We ran GLLB-SC on monoclinic Cu2GeS3 in Cc (+0.5% biaxial strain in the (010) plane) and found that its computed band-gap energy is 0.94 eV. As measured, unstrained Cu2GeS3 (Cc) has a band gap of 1.59 eV (exciton photoluminescence).
We ran DFT (PBEsol) on In2NbRh4Ta3 in No. 38 (-0.8% biaxial strain in the (010) plane) and found that its average DOS within approximately ±0.2 eV of the Fermi level is 0.839 states/eV per atom, its strain energy is 1.812 meV atom⁻¹ and its mean in-plane normal stress in the tension-positive convention is -2.118 GPa.
When MoN2Ti in No. 141 (on the lattice of TiNbN2) is calculated with DFT (r2SCAN), the average DOS within approximately ±0.2 eV of the Fermi level is 0.623 states/eV per atom.
When Ca2Cl3I in No. 8 is calculated with evGW@r²SCAN, the computed smallest direct gap is 7.494 eV.
When Al4GaN2P3 in No. 119 is calculated with DFT (r2SCAN), the V/N is 15.8 A^3/atom.
We ran DFT (r2SCAN) on CaIr2Ti in No. 123 and found that its V/N is 17.1 A^3/atom.
We ran DFT (r2SCAN) on Ag3GeS4 in No. 121 and found that its computed band-gap energy is 0.00 eV.
We ran M08-HX on Ga5PSb4 in Cm and found that its computed smallest direct gap is 3.205 eV.
We ran HSEsol on CaAu2Si2 in I4/mmm and found that its computed band-gap energy is 0.00 eV.
We ran rVV10 on Cs2Ag2TiS4 in C222 and found that its V/N is 28.2 A^3/atom. When Cs2Ag2TiS4 (P42/mcm) is measured, the volume is 27.35 Å³/atom (153 K, diffraction).
When Cd2Mg2O5Zn in No. 44 is calculated with DFT (r2SCAN), the ρ is 5.183 g/cc, the nearest-neighbor distance averaged over all atoms is 2.013 Å, the a-axis lattice constant is 3.325 Å, the lattice constant b is 16.79 Å, the c is 4.807 Å and the mean bond length at the Zn site for 4-fold coordination is 1.976 Å.
When IrRbTe2 in No. 194 (on the lattice of CsIrTe2) is calculated with hybrid DFT (HSE06), the computed smallest direct gap is 1.545 eV.
When AsK2Li4Sb in No. 25 is calculated with DD-r²SCANH, the computed smallest direct gap is 1.867 eV.
When CCr2GeLaSi in No. 99 is calculated with DFT (r2SCAN), the average DOS within approximately ±0.4 eV of the Fermi level is 0.471 states/eV per atom, the spin polarization near E_F is 9.28 % and the maximum atom-resolved spin moment is 1.795 μ_B.
We ran PET-OMat-S (machine-learned potential) on Ta5Rh in P4/mmm and found that its min. optical phonon freq. at Γ (imag. as negative) is 65.91 cm⁻¹.
We ran hybrid DFT (HSE06) on TaFeCoPb in F-43m and found that its computed band-gap energy is 0.00 eV.
When Mn2CoAl in F-43m is calculated with HLE17, the magnetic moment per atom is 2.07 Bohr magnetons per atom. In the lab, it shows a saturation moment per atom of 0.4825 μB (polycrystal, spontaneous magnetisation from isotherms at 2 K up to 10 T).
We ran MACE-MPA-0 (machine-learned potential) on GeH6K2 in No. 225 and found that its ΔH_f is -0.08 eV/atom.
When Ag2GeHgS3Se in No. 8 is calculated with HSE12s (remark: doubtful), the directionally averaged hole effective mass (harmonic mean) is 0.374 m_0.
We ran DFT (r2SCAN) on Al2GaN3 in No. 71 (at 2 GPa) and found that its min. optical phonon freq. at Γ (imag. as negative) is 209.4 cm⁻¹, its average lattice thermal conductivity at 300 K is 29.05 W m-1 K-1 and its average lattice thermal conductivity of the isotopically pure crystal at 300 K is 29.29 W m-1 K-1.
We ran DFT (r2SCAN) on Y6MoO12 in R-3 (+3% uniaxial strain along [11-20], other dimensions held) and found that its min. optical phonon freq. at Γ (imag. as negative) is 88.33 cm⁻¹, its direction-averaged optical dielectric constant is 4.434 and its zero-frequency electronic refractive index (directional average) is 2.106.
When MoS3 in No. 74 (-1% biaxial strain in the (001) plane) is calculated with DFT (LDA), the computed band-gap energy is 0.00 eV.
We ran DFT (PBEsol) on LaLu5O12W in No. 1 (remark: without LO-TO splitting) and found that its highest Γ-point phonon frequency is 782 cm⁻¹.
We ran DFT (PBEsol) on Al5As2P2Sb in No. 44 and found that its G_H is 38.59 GPa, its VRH-averaged elastic modulus E is 98.43 GPa, its polycrystalline Poisson's ratio ν (Hill average) is 0.275, its estimated Vickers hardness (empirical correlation) is 5.827 GPa and its polycrystalline P-wave velocity is 6.073 km/s.